DFT results

Q: What does GW (G0W0@r²SCAN) give for monoclinic PtSe₂Br₂ (C2/m, #12)?
A: The computed lowest direct bandgap is 1.812 eV.

Q: What does N12 give for NaCl-type gallium(II) telluride (remark: doubtful)?
A: The density of states within about 0.4 eV of the Fermi energy is 0.457 states/eV per atom.

Q: What does DFT (PBEsol) give for the cubic Mn₂CoSb (110) surface (F4̄3m, #216) (6.3 Å slab) (remark: doubtful)?
A: The γ_surf is 1.69 J m⁻².

Q: What does HSE06 hybrid DFT give for Rb5KAsBi (P3m1)?
A: The computed E_gap is 0.26 eV.

Task: estimate the r2SCAN meta-GGA result for scheelite-type yttrium arsenate.
Answer: crystallographic density Dx 5.389 g/cm³, mean nearest-neighbor separation 1.811 Å, lattice parameter a 5.005 Å, unit cell dimension c 11.21 Å and average bond length from As to its 4 closest atoms 1.706 Å
In the lab, it shows a = 4.982, c = 11.207 Å (single crystal, single-crystal X-ray diffraction). In the lab, YAsO4 (chernovite (zircon type), I41/amd) shows a density of 4.85 g/cm³.

Q: What does r2SCAN meta-GGA give for the orthorhombic NbNiB₂ (001) surface (Pnma, #62) (8.1 Å slab)?
A: The mean nearest-neighbor separation is 1.979 Å, the height difference between the highest and lowest nuclei in the film is 6.760 Å and the shortest interatomic distance d_min is 1.712 Å.

Task: estimate the HSE06 hybrid DFT result for a neutral rhodium vacancy (V(Rh)) in tetragonal SrRhGa₃ (I4mm, #107) (25 atoms/cell).
Answer: density of states within about 0.4 eV of the Fermi energy 0.422 states/eV per atom

Task: estimate the HSE06 hybrid DFT result for the tetragonal MgHf₄In₅ (101) surface (P4/mmm, #123) (12.2 Å slab) (remark: doubtful: it includes the strain energy of another functional's geometry).
Answer: γ_surf 1.45 J m⁻²

Q: What does PET-OMat-S (machine-learned potential) give for a neutral Si vacancy in Ti2Mn3Si (P63/mmc) (36-atom cell, from the pure elements)?
A: The defect formation enthalpy ΔHf is 3.84 eV.

Q: What does r2SCAN meta-GGA give for a film, in (0001) orientation, of Ru₄Co (around 11 Å thick, {111} surface in the parent cubic setting, substitutional Cu on the outermost Ru sites)?
A: The computed E_gap is 0.00 eV.

Task: estimate the DFT (PBEsol) result for a neutral uranium interstitial (Uᵢ) in trigonal U₃Ru₂NiAl₃ (P31m, #157) (27-atom supercell, elemental reference states).
Answer: defect formation enthalpy ΔHf 3.89 eV

Q: What does r²SCAN+rVV10 give for the tetragonal AgZnGa (110) surface (I4mm, #107) (12.2 Å slab)?
A: The vacuum work function is 4.36 eV.

Task: estimate the MS1 result for a neutral nickel-on-gallium antisite defect (Ni(Ga)) (4-fold site) in tetragonal La₂Ni₄InGa₃ (P4̄m2, #115) (30-atom supercell, elemental reference states) (remark: doubtful: it includes the strain energy of another functional's geometry).
Answer: defect formation enthalpy ΔHf 1.43 eV

Task: estimate the HISS result for a magnesium dopant on an aluminum site (Mg(Al)) in orthorhombic Ga₂AlN₂As (Imm2, #44) (1 out of 5).
Answer: density of states within about 0.4 eV of the Fermi energy 0.075 states/eV per atom

Task: estimate the HSE06 hybrid DFT result for a sulfur dopant on an oxygen site (S(O)) (site 1 of 6) in monoclinic La₃LuO₆ (Pm, #6) (1 out of 18).
Answer: lattice parameter a 4.210 Å, b-axis lattice constant 6.205 Å, unit cell dimension c 6.380 Å and average distance from the impurity site to the 2 nearest atoms 2.658 Å

Task: estimate the DFT (PBEsol) result for the (100) surface of Mg2Pd3As2 (C2/m) (9.5 Å film).
Answer: γ_surf 0.84 J m⁻²

Q: What does HSE06 hybrid DFT give for a neutral aluminum vacancy (V(Al)) in monoclinic ScCu₉Al₂ (C2/m, #12) (36 atoms/cell)?
A: The density of states within about 0.4 eV of the Fermi energy is 0.355 states/eV per atom.

Task: estimate the HSE06 hybrid DFT result for hexagonal SrPtZn (P6̄m2, #187) (remark: doubtful: it includes the strain energy of another functional's geometry).
Answer: E_f -0.73 eV/atom

Task: estimate the r2SCAN meta-GGA result for the rhombohedral HgZn₄S₃Te₂ (112̄0) surface (R3m, #160) (6.1 Å slab).
Answer: γ_surf 0.29 J m⁻²

Task: estimate the DFT (PBEsol) result for Mo substituting for V in VRh (P4/mmm) (1 in 16).
Answer: density of states within about 0.4 eV of the Fermi energy 1.046 states/eV per atom

Q: What does HSE06 hybrid DFT give for a (100) slab of orthorhombic SrO₂ (strontium peroxide) (Immm, #71) (6.3 Å slab)?
A: The computed E_gap is 3.00 eV.

Task: estimate the r²SCAN+SOC result for a hafnium dopant on a zirconium site (Hf(Zr)) in tetragonal ZrIrIn₅ (P4/mmm, #123) (1 out of 4).
Answer: energy of substitution 0.74 eV

Q: What does SOGGA11 give for a germanium dopant on an aluminum site (Ge(Al)) in tetragonal CuAl₂O₄ (copper aluminate) (I4₁/amd, #141) (1 out of 8) (remark: doubtful: it includes the strain energy of another functional's geometry)?
A: The energy of substitution is 2.68 eV.

Q: What does DFT (PBEsol) give for a neutral iodine interstitial (Iᵢ) in rhombohedral Ca₂AsI (R3̄m, #166) (28 atoms/cell)?
A: The total spin magnetic moment of the cell is 1 μB and the largest atomic spin magnetic moment is 0.424 μB.